First-principles data

LiCuGe (Pnma), no spin by r²SCAN => ρ 5.30 g/cc, atomization energy per atom 3.31 eV/atom, density of states at the Fermi level 0.229 per eV per atom
BiMnO3 (R3) by r2SCAN+U => ρ 8.33 g/cc, density of states at the Fermi level 0.04 per eV per atom; vs experimental value: BiMnO3 (perovskite): density = 8.43 g/cm³ (from unit-cell volume)
Na₂Ca₃V₂F₁₂ (Cm) by r2SCAN+U => computed bandgap 2.85 eV
gamma′-GaSe (R3̄m) by HSE06+D3 => atomic volume 23.8 Å3/atom; vs experimental value: GaSe (P63/mmc): volume = 24.13 Å³/atom (diffraction)
LiYTeSe (R3m) by r²SCAN => enthalpy of formation -1.73 eV/atom
Na2BeSnS4 (I-4) by r²SCAN => atomic volume 22.5 Å3/atom
EuPt₃In (R3̄m) by PBE => largest atomic magnetic moment 6.53 μ_B, magnetization 0.00 T, magnitude of the spin polarisation P at the Fermi energy 0.0 %, lowest energy among non-FM spin configurations, referenced to FM -1 meV per magnetic atom
RbCo₄O₈ (P6₃/mmc) by r²SCAN (remark: the magnetic order is undecided) => largest atomic magnetic moment 0.90 μ_B, magnetization 0.06 T, magnitude of the spin polarisation P at the Fermi energy 100 %, lowest energy among non-FM spin configurations, referenced to FM -11 meV per magnetic atom